Task: estimate the HSE06 hybrid DFT result for GeMo$_5$Si$_4$ in P4/mmm, tetragonal.
Answer: calculated band gap 0.00 eV

Task: estimate the r2SCAN meta-GGA result for FH$_3$Tl$_4$ in I4/mmm, tetragonal (in the K$_4$H$_3$F lattice).
Answer: calculated band gap 0.00 eV

Task: estimate the HSE06+D3(BJ) result for Hf$_4$S$_6$Se$_4$Zr in P3m1, trigonal.
Answer: calculated band gap 1.26 eV

Task: estimate the HSE06 hybrid DFT result for F$_6$LiRbZr in P312, trigonal.
Answer: calculated band gap 9.42 eV

Q: What does HSE06 hybrid DFT give for NiSi$_4$Ti in P4/mmm, tetragonal ((100) plane strained biaxially by +0.8%)?
A: The calculated band gap is 0.00 eV.

Q: What does DD-RSH-CAM give for CCdN$_2$ in C2/m, monoclinic?
A: The calculated band gap is 4.45 eV.

Task: estimate the r2SCAN meta-GGA result for CdMg$_3$O$_4$ in Pmmm, orthorhombic (in the Mg$_3$ZnO$_4$ lattice).
Answer: calculated band gap 2.97 eV

Task: estimate the HISS result for Al$_2$Se$_4$Zn in P$\bar{4}$2m, tetragonal.
Answer: calculated band gap 3.60 eV
When Al2Se4Zn (I-4) is measured, the band gap is 3.52 eV (13 K, optical energy gap).

Task: estimate the DD-RSH-CAM result for B3 CaSe.
Answer: calculated band gap 4.96 eV
Experiment gives CaSe (NaCl structure, Fm-3m) a band gap of 3.85 eV (2 K, indirect, X-Gamma).

Q: What does revTPSS give for KLi$_2$RbTe$_4$Zr in P2, monoclinic?
A: The calculated band gap is 1.74 eV.

Task: estimate the HSE06 hybrid DFT result for Al$_3$AsBP$_3$ in Pmm2, orthorhombic.
Answer: calculated band gap 1.50 eV

Q: What does HSE06 hybrid DFT give for PtSiSrZn$_2$ in I4mm, tetragonal?
A: The calculated band gap is 0.00 eV.

Task: estimate the HSE06 hybrid DFT result for Mg$_3$S$_4$Sr in P4/mmm, tetragonal.
Answer: calculated band gap 3.20 eV

Task: estimate the HSE06 hybrid DFT result for rutile MgF2 in P42/mnm.
Answer: calculated band gap 9.45 eV
As measured, it has a band gap of 12.4 eV (reflectance).

Task: estimate the HSE06 hybrid DFT result for As$_2$Ga$_3$P in I$\bar{4}$m2, tetragonal ((001) plane strained biaxially by -1.2%).
Answer: calculated band gap 1.89 eV

Q: What does DD-PBE0 give for wolframite-type InO$_4$V in P2/c, monoclinic?
A: The calculated band gap is 3.01 eV.